KLaHf2O6 in I-42m, La_Hf^{×}, 40-atom cell, from the pure elements
functional: PBEsol
energy of formation: 4.90 eV

Ti in P6/mmm
functional: PBE
volume per atom: 17.2 Å³ per atom
lab value: Ti (P63/mmc): volume 17.66 Å³/atom (diffraction)

(11-20) CdZn3S4 surface in P3m1, 7.8 Å film
functional: PBE
IP: 6.18 eV

RbMnSb in P4/nmm, H_i^{×}, under -1.5% of biaxial strain in the (001) plane (on the ordered crystal's own axes), 24-atom cell, from the pure elements
functional: PBE
remark: doubtful: it includes the strain energy of another functional's geometry
energy of formation: 0.44 eV

(11-20) BeGePAs surface in R3m, 9.5 Å film
functional: LDA
CBM depth below vacuum: 5.19 eV

rock-salt MgO
functional: PBEsol
volume per atom: 9.4 Å³ per atom
lab value: volume 9.34 Å³/atom (diffraction)

MoReS3Se in P3m1, neutral Mo-on-Re antisite, 24-atom cell, from the pure elements
functional: SevenNet-l3i5 (machine-learned potential)
remark: doubtful: it includes the strain energy of another functional's geometry
energy of formation: -2.32 eV

SnSi5C6 in P3m1, Sn_i^{×}, 36-atom cell
functional: HSE06@PBE
calculated widest band gap in the vicinity of the Fermi level: 1.219 eV
calculated energy separation between the highest filled and lowest empty states: 1.219 eV

Sn2SSe3 in P3m1, V_Se^{×} (site 2 of 3), 24-atom cell
functional: HSE06@PBE
calculated widest band gap in the vicinity of the Fermi level: 0.588 eV
calculated energy separation between the highest filled and lowest empty states: 0.588 eV

(001) RuPd2NiGe2 surface in P-4m2, 13.0 Å film
functional: PBE
WF: 4.65 eV

TaNbAl6 in C2/m, Ga_Al (next to 8 Al, 2 Nb and 2 Ta), 1 in 18
functional: LDA
DOS near EF (about ±0.4 eV): 0.167 states/eV per atom

alpha-Si3N4, V_Si^{×} (site 2 of 2), 28-atom cell
functional: PBE+D3(BJ)
remark: doubtful: the cell, or its vacuum, may be too small for this result
total spin magnetic moment of the cell: 0.000 Bohr magnetons
largest local magnetic moment (spin contribution): 0.000 Bohr magnetons

Ga6N3P2As in P3m1
functional: PBEsol
formation enthalpy: -0.21 eV atom⁻¹

(10-10) VTaC2 surface in R-3m, 5.3 Å film
functional: PBE
surface energy σ: 3.23 J/m^2

GaAlPSb in R3m, (11-20) surface, 4.2 Å film
functional: PBEsol
CBM depth below vacuum: 3.79 eV

FeB in Pnma
functional: PBEsol
formation enthalpy: -0.45 eV atom⁻¹
lab value: formation enthalpy -71.13 kJ/mol (298 K)